First-principles data

According to r²SCAN, tetragonal ordered Ta0.75Nb0.25Mo (space group P4/mmm) has an a-axis length of 4.549 Å and a length of lattice vector c of 6.435 Å.
According to r²SCAN, SrZrN2 (space group R-3m) has an a-axis length of 3.377 Å and a length of lattice vector c of 17.77 Å. Experiment gives SrZrN2 (R-3m) a = 3.373, c = 17.676 Å (powder X-ray diffraction).
At the HSE level, a C_{S} center (site 2 of 3) in orthorhombic Ag3PS4 (space group Pmn21) (1 in 16) shows an a-axis length of 7.630 Å, a length of lattice vector b of 6.871 Å, a length of lattice vector c of 6.522 Å, an average distance from the dopant site to its nearest neighbor of 1.730 Å and a volume change per atom of -2.828 %.
According to r²SCAN, N substituting for O (site 4 of 7) in Mg4Zn3O7 (space group Imm2) (14.3% N) has an a-axis length of 3.000 Å, a length of lattice vector b of 4.184 Å, a length of lattice vector c of 21.33 Å, an average distance from the dopant site to its 6 nearest neighbors of 2.148 Å and a volume change per atom of 0.875 %.
At the r²SCAN level, an Ag_{Zn} center (site 6 of 6) in monoclinic Zn3CdS2Te2 (space group Cm) (1 in 12) shows an a-axis length of 28.57 Å, a length of lattice vector b of 4.074 Å, a length of lattice vector c of 7.252 Å, an average distance from the dopant site to its 4 nearest neighbors of 2.638 Å and a volume change per atom of 0.428 %.
At the r²SCAN level, an I_{S} center in rhombohedral V2CS (space group R-3m) (1 in 7) shows an a-axis length of 3.159 Å, a length of lattice vector c of 16.58 Å, an average distance from the dopant site to its 6 nearest neighbors of 2.690 Å and a volume change per atom of 4.450 %.
According to GGA-PBEsol, orthorhombic NiCo4Ru (space group Amm2) has an a-axis length of 4.010 Å, a length of lattice vector b of 2.506 Å, a length of lattice vector c of 13.01 Å, a D_calc of 10.05 g/cm³, a mean nearest-neighbour (NN) spacing of 2.461 Å and a minimum interatomic distance of 2.446 Å.
According to r²SCAN, Hf6Zr2CN7 (space group Pmmm) has an a-axis length of 4.551 Å, a length of lattice vector b of 4.553 Å and a length of lattice vector c of 9.132 Å.
According to r²SCAN, a Zr_{Hf} center (site 2 of 2) in orthorhombic ordered Hf0.75Ti0.25N (space group Cmmm) (16.7% Zr) has an a-axis length of 6.306 Å, a length of lattice vector b of 8.925 Å, a length of lattice vector c of 3.161 Å, an average distance from the dopant site to its 6 nearest neighbors of 2.281 Å and a volume change per atom of 0.402 %.
According to r²SCAN, a W_{Cr} center in tetragonal NiPt2Cr (space group P4/mmm) (25% W) has an a-axis length of 3.844 Å, a length of lattice vector c of 3.743 Å, an average distance from the dopant site to its 12 nearest neighbors of 2.673 Å and a volume change per atom of 1.199 %.
According to r²SCAN, a Sn_{Si} center in akimotoite (MgSiO3) (space group R-3) (1 in 14) has an a-axis length of 4.773 Å, a length of lattice vector c of 13.61 Å, an average distance from the dopant site to its 6 nearest neighbors of 2.016 Å and a volume change per atom of 2.122 %.
According to r²SCAN, a Cs_{Ba} center in NaCl-type BaPo (1 in 16) has an a-axis length of 7.231 Å, an average distance from the dopant site to its 6 nearest neighbors of 3.743 Å and a volume change per atom of 1.223 %.
According to HSE, a S_{O} center (site 1 of 3) in orthorhombic WO3 (space group Pbcm) (1 in 24) has an a-axis length of 3.868 Å, a length of lattice vector b of 7.630 Å, a length of lattice vector c of 7.619 Å, an average distance from the dopant site to its 2 nearest neighbors of 2.332 Å and a volume change per atom of 1.252 %.
According to r²SCAN, Ti3Cu4Si2 (space group P-62m) has an a-axis length of 6.061 Å and a length of lattice vector c of 3.819 Å.
At the r²SCAN level, Au substituting for Cu in Pd3CuGa2 (space group P4/mmm) (1 in 4) shows an a-axis length of 3.163 Å, a length of lattice vector c of 8.582 Å, an average distance from the dopant site to its 10 nearest neighbors of 2.750 Å and a volume change per atom of 2.106 %.
According to r²SCAN, tetragonal PtTi2Si2 (space group P4/mbm) has an a-axis length of 6.196 Å, a length of lattice vector c of 3.827 Å, a D_calc of 7.845 g/cm³, a mean nearest-neighbour (NN) spacing of 2.449 Å and a minimum interatomic distance of 2.313 Å.
According to r²SCAN, Lu substituting for Y in Y3Rh9Sn3Si2 (space group P-62m) (1 in 6) has an a-axis length of 9.738 Å, a length of lattice vector c of 3.485 Å, an average distance from the dopant site to its 17 nearest neighbors of 3.159 Å and a volume change per atom of -0.376 %.
At the HSE level, a Ni_{Cu} center in orthorhombic CuK2P (space group Cmcm) (1 in 8) shows an a-axis length of 9.881 Å, a length of lattice vector b of 7.417 Å, a length of lattice vector c of 5.811 Å, an average distance from the dopant site to its 2 nearest neighbors of 2.244 Å and a volume change per atom of 0.004 %.
At the r²SCAN level, B5P2AsSb2 (space group Imm2) shows an a-axis length of 3.433 Å, a length of lattice vector b of 3.435 Å and a length of lattice vector c of 24.52 Å.
At the r2SCAN+rVV10 level, orthorhombic WOF3 (space group Cmcm) shows an a-axis length of 8.129 Å, a length of lattice vector b of 5.513 Å, a length of lattice vector c of 5.497 Å, a D_calc of 6.925 g/cm³, a mean nearest-neighbour (NN) spacing of 1.892 Å and a mean interlayer distance of 4.064 Å.
At the HSE level, cubic AlRuBa2O6 (space group Fm-3m) (remark: not the ground state) shows an a-axis length of 7.866 Å, a D_calc of 6.806 g/cm³, a mean nearest-neighbour (NN) spacing of 2.129 Å and a mean separation ⟨d⟩ between barium and its 12 closest neighbors of 2.781 Å.
At the r²SCAN level, tetragonal Bi4Ag3MgSr2 (space group P-4m2) shows an a-axis length of 4.851 Å and a length of lattice vector c of 12.30 Å.
According to r²SCAN, a Fe_{Co} center in monoclinic CrCoP2 (space group P21/m) (25% Fe) has an a-axis length of 5.169 Å, a length of lattice vector b of 3.101 Å, a length of lattice vector c of 5.795 Å, an average distance from the dopant site to its 6 nearest neighbors of 2.286 Å and a volume change per atom of -0.151 %.
At the GGA-PBEsol level, hexagonal AlZnDy (space group P-62m) shows an a-axis length of 6.998 Å, a length of lattice vector c of 4.181 Å, a D_calc of 7.160 g/cm³, a mean nearest-neighbour (NN) spacing of 2.773 Å and a mean separation ⟨d⟩ between dysprosium and its 15 closest neighbors of 3.256 Å.
According to GGA-PBEsol, tetragonal Al2GaFe3 (space group P4/mmm) has an a-axis length of 2.853 Å and a length of lattice vector c of 8.514 Å.
At the GGA-PBEsol level, trigonal CuAgIr3Ru5 (space group P3m1) shows an a-axis length of 2.696 Å and a length of lattice vector c of 21.89 Å.
At the r²SCAN level, orthorhombic CuAsSe (space group Pnma) shows an a-axis length of 11.74 Å, a length of lattice vector b of 3.930 Å and a length of lattice vector c of 5.570 Å.
According to r²SCAN, rhombohedral InHf2N (space group R3m) has an a-axis length of 3.228 Å and a length of lattice vector c of 22.30 Å.
According to r²SCAN, a Cu_{Mn} center in tetragonal Ga5Mn2 (space group P4/mbm) (1 in 12) has an a-axis length of 8.801 Å, a length of lattice vector c of 2.709 Å, an average distance from the dopant site to its 12 nearest neighbors of 2.684 Å and a volume change per atom of 0.681 %.
At the r²SCAN level, Ba4GeTeI2 (space group P2/m) shows an a-axis length of 8.692 Å, a length of lattice vector b of 4.978 Å and a length of lattice vector c of 8.794 Å.
According to r²SCAN, rhombohedral SnLiS2 (space group R-3m) has an a-axis length of 3.786 Å, a length of lattice vector c of 18.80 Å, a D_calc of 4.051 g/cm³, a mean nearest-neighbour (NN) spacing of 2.678 Å and a minimum interatomic distance of 2.667 Å.
According to HSE, orthorhombic Al4N3P (space group Cmc21) has an a-axis length of 6.657 Å, a length of lattice vector b of 11.35 Å and a length of lattice vector c of 5.248 Å.